Q: What does PW91 give for zinc metasilicate (space group R32) (remark: doubtful: it includes the strain energy of another functional's geometry)?
A: The E_form is -2.09 eV per atom.
Experiment gives ZnSiO3 (phase not stated) a formation enthalpy of -294.6 kcal/mol (298 K).

Task: estimate the revPBE result for a neutral P-on-As antisite defect (PAs) (next to 1 Al and 3 In) in Al3In4P5As2 (space group Cm) (42-atom supercell, referenced to the pure elements) (remark: doubtful: it includes the strain energy of another functional's geometry).
Answer: defect formation enthalpy ΔHf -0.34 eV

Task: estimate the rSCAN result for titanium orthosilicate (space group Pmc21).
Answer: average volume per atom 18.1 Å³ per atom

Task: estimate the DFT-PBEsol result for In2Ga2AsSb3 (space group Cm).
Answer: D_calc 5.619 g/cc, mean nearest-neighbour (NN) spacing 2.598 angstrom, unit cell dimension a 14.55 angstrom, b-axis length 4.387 angstrom, c lattice constant 7.605 angstrom and lattice parameter β (conventional cell) 99.86 degrees

Task: estimate the DFT-PBE result for a (100) slab of SnHfSr2O6 (space group I4/m) (d_slab = 5.8 Å).
Answer: surface energy γ 0.98 J m-2

Q: What does PET-OMat-S (machine-learned potential) give for a neutral Cu interstitial in rock-salt ScAs (space group Fm-3m) (32-atom cell, Sc-rich)?
A: The defect formation enthalpy ΔHf is 0.84 eV.

Q: What does r2SCAN+D3(BJ) give for a (111) slab of antifluorite diberyllium boride (space group Fm-3m) (d_slab = 15.8 Å)?
A: The D(E) averaged from about 0.2 eV below to about 0.2 eV above EF is 0.298 states/eV per atom.

Task: estimate the DFT-PBE result for a neutral missing N atom (VN) in NbHfCN (space group P-6m2) (32-atom supercell, referenced to the pure elements) (remark: doubtful: it includes the strain energy of another functional's geometry).
Answer: defect formation enthalpy ΔHf 2.84 eV

Task: estimate the DFT-PBEsol result for a substitutional Se impurity at the P site (SeP) in Sn4As3P (space group Pm-3m) (1/4 substitution).
Answer: D(E) averaged from about 0.4 eV below to about 0.4 eV above EF 0.376 states/eV per atom

Q: What does DFT-HSE06 give for a 2D form of manganese thiophosphate (space group C2/m) (2L) (remark: not the ground state)?
A: The EA is 4.34 eV.

Task: estimate the DFT-PBEsol result for Pb3Pt2FeTh3 (space group P-6).
Answer: average volume per atom 22.9 Å³ per atom

Task: estimate the DFT-HSE06 result for a neutral missing Se atom (VSe) (site 2 of 3) in Bi2Sb2Se3Te3 (space group Cm) (30 atoms per supercell).
Answer: computed widest DOS gap near the Fermi level EF 0.562 eV and computed HOMO-LUMO gap 0.562 eV

Task: estimate the DFT-PBEsol result for a (100) slab of aluminium antimonide (space group Cmcm) (d_slab = 5.5 Å).
Answer: workfunction 4.75 eV
In experiments on AlSb (zincblende, F-43m), the work function is 4.86 eV.

Task: estimate the DFT-PBEsol result for a (10-10) slab of wurtzite zinc telluride (space group P63mc) (d_slab = 11.1 Å).
Answer: computed lowest direct band-gap energy E_dir 1.662 eV
As measured, ZnTe (P63mc) has a band gap of 2.3 eV (nanostructure, micro-photoluminescence of single nanowires at room temperature).

Task: estimate the rev-vdW-DF2 result for a (010) slab of SnCuAg2 (space group P21/m) (d_slab = 4.6 Å).
Answer: D(E) averaged from about 0.2 eV below to about 0.2 eV above EF 0.516 states/eV per atom

Task: estimate the DFT (LDA) result for Cd3MgS4 (space group Pm-3m).
Answer: computed bandgap 0.00 eV

Q: What does DFT-PBE give for Au2InSn (space group Pmn21) (remark: doubtful: it includes the strain energy of another functional's geometry)?
A: The E_form is -0.10 eV per atom.

Q: What does DFT-PBE give for TiVGeSi3 (space group C2)?
A: The minimum atomic pair distance r_min is 2.515 angstrom.

Q: What does PET-MAD-S 1.6 (machine-learned potential) give for InAl5PAs5 (space group Pm)?
A: The modulus of rigidity (Hill average) is 37.57 GPa, the Young's modulus (Voigt–Reuss–Hill average) is 94.99 GPa, the highest Γ-point phonon frequency of the simulation cell is 385.9 1/cm, the ΔH_mix relative to In6PAs5 (Pm) and Al6PAs5 (Pm) is 12.59 meV atom⁻¹, the Poisson's ratio (Hill) is 0.264 and the empirically estimated Vickers hardness is 5.673 GPa.

Q: What does DFT (LDA) give for a (110) slab of B2 nickel monoaluminide (d_slab = 6.0 Å)?
A: The surface energy γ is 1.88 J m-2.

Task: estimate the DFT-PBE result for a (11-20) slab of WC-type niobium(III) nitride (d_slab = 11.8 Å).
Answer: mean nearest-neighbour (NN) spacing 2.178 angstrom, vertical distance between the film's topmost and bottommost nuclei 10.17 angstrom and minimum atomic pair distance r_min 2.059 angstrom

Q: What does DFT-PBE give for In4AsP3 (space group Cm)?
A: The E_form is -0.25 eV per atom.

Task: estimate the DFT-PBEsol result for a neutral missing C atom (VC) in PbHgTi4C2 (space group P-6m2) (32 atoms per supercell).
Answer: avg. 1NN radial relaxation around the defect (+ outward, − inward) 0.073 angstrom and largest displacement of a host atom 0.091 angstrom

Task: estimate the r2SCAN+rVV10 result for a 2D form of HfSSe (space group P3m1) (2L).
Answer: cleavage energy 0.31 J m-2

Q: What does DFT-PBEsol give for a substitutional I impurity at the Te site (ITe) in Mg4S3Te (space group P3m1) (1/4 substitution)?
A: The energy of substitution is 0.73 eV.

Q: What does revPBE give for InBP2 (space group R3m) (remark: doubtful: it includes the strain energy of another functional's geometry)?
A: The E_form is 0.17 eV per atom.

Q: What does DFT-PBE give for Ge5Si7 (space group P3m1) (remark: doubtful: it includes the strain energy of another functional's geometry)?
A: The E_form is 0.04 eV per atom.

Task: estimate the DFT-r2SCAN result for B-ditantalum pentoxide (space group C2/c).
Answer: E_form -3.11 eV per atom
In the lab, Ta2O5 (β) shows a formation enthalpy of -489 kcal/mol, or -3.029 eV/atom (powder, 298.15 K, combustion bomb calorimetry).

Q: What does DFT-r2SCAN give for a substitutional Bi impurity at the Te site (BiTe) in ZnCdTe2 (space group P-4m2) (25% Bi-doped)?
A: The computed widest DOS gap near the Fermi level EF is 0.516 eV and the computed HOMO-LUMO gap is 0.000 eV.

Task: estimate the PBE+D3(BJ) result for Hf2Se3S (space group P-3m1).
Answer: elastic stiffness coefficient c44 13.32 GPa, Poisson's ratio (Hill) 0.207 and harmonic average of the effective mass of holes over crystal directions 0.432 m₀

Task: estimate the HSE06@PBE result for GaAl2InZn2O8 (space group Cm).
Answer: computed bandgap 3.59 eV

Q: What does DFT-HSE06 give for a 2D form of BiSbS2I2 (space group Pmc21) (1-layer slab)?
A: The computed lowest direct band-gap energy E_dir is 2.538 eV.